First-principles data

Sc3GeS2 (space group Immm); r²SCAN; length of lattice vector a 3.758 Å; lattice parameter b 5.318 Å; c lattice constant 11.32 Å; volumetric mass density 3.988 g/cm^3; mean NN distance 2.659 Å; mean interatomic distance between germanium and its 6 nearest neighbouring atoms 2.659 Å
AgCuAuI4 (space group I-4); r²SCAN; length of lattice vector a 6.207 Å; c lattice constant 12.19 Å; volumetric mass density 6.194 g/cm^3; mean NN distance 2.638 Å; mean interatomic distance between iodine and its 3 nearest neighbouring atoms 2.716 Å
ZrNbGa (space group P4/nmm); r²SCAN; length of lattice vector a 3.859 Å; c lattice constant 7.617 Å; volumetric mass density 7.433 g/cm^3; mean NN distance 2.782 Å; mean interatomic distance between gallium and its 9 nearest neighbouring atoms 2.814 Å
Th2CuAgAs2O2 (space group P-4m2); r²SCAN; length of lattice vector a 3.996 Å; c lattice constant 8.775 Å; volumetric mass density 9.687 g/cm^3; mean NN distance 2.514 Å; mean interatomic distance between arsenic and its 4 nearest neighbouring atoms 2.618 Å
B19 WIr (space group Pmma); r²SCAN; length of lattice vector a 4.462 Å; lattice parameter b 2.772 Å; c lattice constant 4.835 Å; volumetric mass density 20.88 g/cm^3; mean NN distance 2.726 Å; mean interatomic distance between iridium and its 12 nearest neighbouring atoms 2.768 Å; vs observed: a = 4.452, b = 2.76, c = 4.811 Å (diffraction, on the paper's own axes)
Hf4MnFe3 (space group P4/mmm); PBEsol; length of lattice vector a 3.101 Å; c lattice constant 12.43 Å; volumetric mass density 13.01 g/cm^3; mean NN distance 2.677 Å; mean interatomic distance between hafnium and its 8 nearest neighbouring atoms 2.687 Å
MgAl2Se4 (space group I-4); HSE06; length of lattice vector a 5.773 Å; c lattice constant 10.73 Å; volumetric mass density 3.660 g/cm^3; mean NN distance 2.422 Å; mean interatomic distance between selenium and its 3 nearest neighbouring atoms 2.459 Å
hcp Ni (space group P63/mmc); PBEsol; length of lattice vector a 2.448 Å; c lattice constant 4.015 Å; volumetric mass density 9.358 g/cm^3; mean NN distance 2.448 Å; mean interatomic distance between nickel and its 12 nearest neighbouring atoms 2.451 Å; vs observed: a = 2.5, c = 4.09 Å (hexagonal, condensed from nickel vapour); Ni (Fm-3m): density 8.91 g/cm³ (300 K, bulk)
HgCu2SbS4 (space group I-42m); r²SCAN; length of lattice vector a 5.607 Å; c lattice constant 11.20 Å; volumetric mass density 5.450 g/cm^3; mean NN distance 2.367 Å; mean interatomic distance between sulfur and its 4 nearest neighbouring atoms 2.434 Å
ZrSeHI, two-dimensional structure, double layer, interlayer rotation 180°, Se at the H top site; HSE06+D3; length of lattice vector a 3.668 Å; separation of the outermost nuclei along the surface normal 11.11 Å; center-to-center interlayer distance 7.315 Å
TaPt2Ni (space group I4/mmm); r²SCAN; length of lattice vector a 3.858 Å; c lattice constant 7.801 Å; volumetric mass density 18.01 g/cm^3; mean NN distance 2.728 Å; mean interatomic distance between platinum and its 12 nearest neighbouring atoms 2.738 Å
CrRh5 (space group P4/mmm); r²SCAN; length of lattice vector a 2.669 Å; c lattice constant 11.27 Å; volumetric mass density 11.72 g/cm^3; mean NN distance 2.617 Å; mean interatomic distance between rhodium and its 12 nearest neighbouring atoms 2.679 Å
rhombohedral bismuth (space group R-3m); PBEsol; length of lattice vector a 4.528 Å; c lattice constant 11.63 Å; volumetric mass density 10.08 g/cm^3; mean NN distance 3.080 Å; mean interatomic distance between bismuth and its 6 nearest neighbouring atoms 3.264 Å; vs observed: a = 4.546, c = 11.862 Å (rhombohedral layered (hexagonal setting), single crystal, 300 K, X-ray diffraction), density 9.8 g/cm³ (native bismuth)
ZrV2C (space group Cmcm); r²SCAN; length of lattice vector a 3.175 Å; lattice parameter b 9.247 Å; c lattice constant 7.006 Å; volumetric mass density 6.623 g/cm^3; mean NN distance 2.281 Å; mean interatomic distance between zirconium and its 15 nearest neighbouring atoms 2.867 Å
TaS2, sheet, two layers, turned 180°, S over Ta; r2SCAN+D3(BJ); length of lattice vector a 3.325 Å; mean NN distance 2.468 Å; separation of the outermost nuclei along the surface normal 9.264 Å; center-to-center interlayer distance 6.158 Å
VIr3 (space group Pm-3m); r²SCAN; length of lattice vector a 3.809 Å; volumetric mass density 18.85 g/cm^3; mean NN distance 2.694 Å; mean interatomic distance between iridium and its 12 nearest neighbouring atoms 2.694 Å; vs observed: a = 3.81 Å (diffraction)
cubic Laves phase TaCr2; r²SCAN; length of lattice vector a 6.883 Å; volumetric mass density 11.61 g/cm^3; mean NN distance 2.573 Å; mean interatomic distance between chromium and its 6 nearest neighbouring atoms 2.433 Å; vs observed: a = 6.96 Å (C15); TaCr2 (C14, P63/mmc): density 11.2 g/cm³
CdO (cadmium oxide) (space group Fm-3m); r²SCAN; length of lattice vector a 4.706 Å; volumetric mass density 8.184 g/cm^3; mean NN distance 2.353 Å; mean interatomic distance between cadmium and its 6 nearest neighbouring atoms 2.353 Å; vs observed: a = 4.7 Å, density 8.15 g/cm³ (293 K, crystalline)
GeP (germanium phosphide), two-dimensional structure, double layer, interlayer rotation 180°, P at the Ge top site; HSE06+D3; length of lattice vector a 3.617 Å; mean NN distance 2.333 Å; separation of the outermost nuclei along the surface normal 12.38 Å; center-to-center interlayer distance 7.848 Å
ordered Sn0.5Ge0.5Se0.5Te0.5 (space group R3m); HSE06; length of lattice vector a 4.198 Å; c lattice constant 21.78 Å; volumetric mass density 5.964 g/cm^3; mean NN distance 2.831 Å; mean interatomic distance between selenium and its 6 nearest neighbouring atoms 2.974 Å
Ag3Sn (space group Imm2); r²SCAN; length of lattice vector a 3.152 Å; lattice parameter b 9.450 Å; c lattice constant 5.113 Å; volumetric mass density 9.646 g/cm^3; mean NN distance 2.914 Å; mean interatomic distance between silver and its 12 nearest neighbouring atoms 2.999 Å; vs observed: Ag3Sn (Cu3Ti type (oP8), Pmmn): density 9.93 g/cm³
AgGa3As2Se2 (space group P-4m2); HSE06; length of lattice vector a 4.001 Å; c lattice constant 11.99 Å; volumetric mass density 5.404 g/cm^3; mean NN distance 2.476 Å; mean interatomic distance between arsenic and its 4 nearest neighbouring atoms 2.451 Å
CsCN (cesium cyanide) (space group R3m); HSE06; length of lattice vector a 5.868 Å; c lattice constant 7.894 Å; volumetric mass density 3.363 g/cm^3; mean NN distance 1.867 Å; mean interatomic distance between cesium and its 8 nearest neighbouring atoms 3.441 Å; vs observed: CsCN (cubic, Pm-3m): density 3.34 g/cm³ (298 K)
Zr4FeCo (space group I422); r²SCAN; length of lattice vector a 6.257 Å; c lattice constant 5.671 Å; volumetric mass density 7.175 g/cm^3; mean NN distance 2.702 Å; mean interatomic distance between iron and its 10 nearest neighbouring atoms 2.729 Å
SnGe4C (space group Cm); r²SCAN; length of lattice vector a 12.82 Å; lattice parameter b 3.824 Å; c lattice constant 5.494 Å; volumetric mass density 5.725 g/cm^3; mean NN distance 2.208 Å; conventional unit cell angle β 114.8 degrees
PtPdSi (space group P4/nmm); r²SCAN; length of lattice vector a 3.819 Å; c lattice constant 6.206 Å; volumetric mass density 12.09 g/cm^3; mean NN distance 2.346 Å; mean interatomic distance between silicon and its 9 nearest neighbouring atoms 2.602 Å
MnCoSi (space group Pnma); PBEsol; length of lattice vector a 5.613 Å; lattice parameter b 3.599 Å; c lattice constant 6.778 Å; volumetric mass density 6.888 g/cm^3; mean NN distance 2.308 Å; mean interatomic distance between manganese and its 15 nearest neighbouring atoms 2.703 Å; vs observed: a = 5.835 Å (powder, Guinier X-ray diffraction, on the paper's own axes)
LuHBr2 (space group P63/mmc); r2SCAN+D3(BJ); length of lattice vector a 3.721 Å; c lattice constant 14.00 Å; volumetric mass density 6.642 g/cm^3; mean NN distance 2.506 Å; mean interatomic distance between lutetium and its 3 nearest neighbouring atoms 2.148 Å
wolframite-type MgWO4 (space group P2/c); HSE06; length of lattice vector a 4.691 Å; lattice parameter b 5.685 Å; c lattice constant 4.918 Å; volumetric mass density 6.892 g/cm^3; mean NN distance 1.865 Å; conventional unit cell angle β 90.67 degrees; vs observed: a = 4.689, b = 5.675, c = 4.928 Å (wolframite, powder x-ray diffraction, on the paper's own axes), density 6841 kg/m³
Ta2CSeTe, sheet, two layers, parallel, Te over Ta; r2SCAN+D3(BJ); length of lattice vector a 3.366 Å; mean NN distance 2.431 Å; separation of the outermost nuclei along the surface normal 15.38 Å; center-to-center interlayer distance 9.336 Å
Ta4FeP (space group P4/mcc); PBEsol; length of lattice vector a 6.059 Å; c lattice constant 5.031 Å; volumetric mass density 14.58 g/cm^3; mean NN distance 2.539 Å; mean interatomic distance between iron and its 10 nearest neighbouring atoms 2.544 Å; vs observed: a = 6.101, c = 5.006 Å (Nb4CoSi type, X-ray diffraction), density 14.45 g/cm³ (Nb4CoSi type, X-ray density, X-ray diffraction)
MnCoZn2 (space group P4/mmm); PBEsol; length of lattice vector a 3.616 Å; c lattice constant 3.738 Å; volumetric mass density 8.309 g/cm^3; mean NN distance 2.557 Å; mean interatomic distance between cobalt and its 12 nearest neighbouring atoms 2.586 Å